Calculated properties

[r2SCAN+rVV10] tetragonal Ba5Bi3F (I4/mcm): mn* parallel to the (001) plane = 0.34 m₀, electron m* (∥ c) = 0.73 m₀
[hybrid DFT (HSE06)] hexagonal AgScO2 (P63/mmc): computed direct band gap = 4.24 eV, computed fundamental gap including spin–orbit effects = 3.53 eV; vs observed: AgScO2 (R-3m): optical gap = 3.8 eV (powder, diffuse reflectance)
[DFT (r2SCAN)] orthorhombic BiCuPdSe3 (P212121): B/G = 2.61, speed of longitudinal sound waves = 3.10 km/s, transverse sound velocity = 1.56 km/s, average speed of sound = 1.75 km/s, θD = 183 K, minimum lattice thermal conductivity = 0.43 W/m-K
[r2SCAN+rVV10] monoclinic MgCdCl4 (C2/m): electron effective mass at 11° from the normal to the bc plane = 0.63 m₀, electron effective mass perpendicular to that direction = 0.40 m₀